Within rev-vdW-DF2, ordered Hf0.5Ti0.5S2 (No. 164) is found to have a calculated E_g (direct) of 0.423 eV.
PbTlI2Br (No. 47) was studied in DFT (LDA), where its calculated E_g (direct) equals 1.114 eV.
A sheet of MoS2 (on the lattice of TaS2) was studied in DFT (PBEsol), where its calculated E_g (direct) equals 1.288 eV.
Within DFT (PBEsol), anatase-type ZrO2 (I41/amd) is found to have a calculated E_g (direct) of 4.107 eV. In the lab, ZrO2 (monoclinic, P21/c) shows a smallest direct gap of 5.3 eV (electron energy loss spectroscopy).